Computed values

[DFT-HSE06] K2 Se4 Ta1 Tl1 in I-42m, no. 121, ε_biax = -2.4% in the (001) plane: theoretical lowest direct band-gap energy E_dir = 2.878 eV
[DFT-HSE06] Ag2 Ge1 Mg1 S4 in P-42m, no. 111, constrained to the MgAg2SnS4 lattice: theoretical lowest direct band-gap energy E_dir = 1.832 eV
[optB86b-vdW] 10H-silicon carbide in P3m1, no. 156, biaxially strained by +1% in the (10-10) plane, cell otherwise fixed: theoretical lowest direct band-gap energy E_dir = 3.125 eV [experiment: unstrained SiC (3C, F-43m): smallest direct gap = 6.0 eV (298 K)]
[HSE06+D3] Mo1 Se4 W1 in Cm, no. 8, under an applied pressure of 4 GPa: theoretical lowest direct band-gap energy E_dir = 1.767 eV [experiment: Mo1 Se4 W1 (alloy, P63/mmc) at ambient pressure: smallest direct gap = 1.6 eV (80 K, reflectance)]